DFT results

HSE predicts that BaMoO$_{4}$ (space group Pnma, no. 62) (non-spin-polarized) has a calculated minimum direct energy gap of 6.11 eV and a density of 4.71 g/cm³. In the lab, BaMoO4 (I41/a) shows a band gap of 4.43 eV (Urbach fit of absorption edge). In the lab, BaMoO4 (scheelite, I41/a) shows a density of 4.975 g/cm³.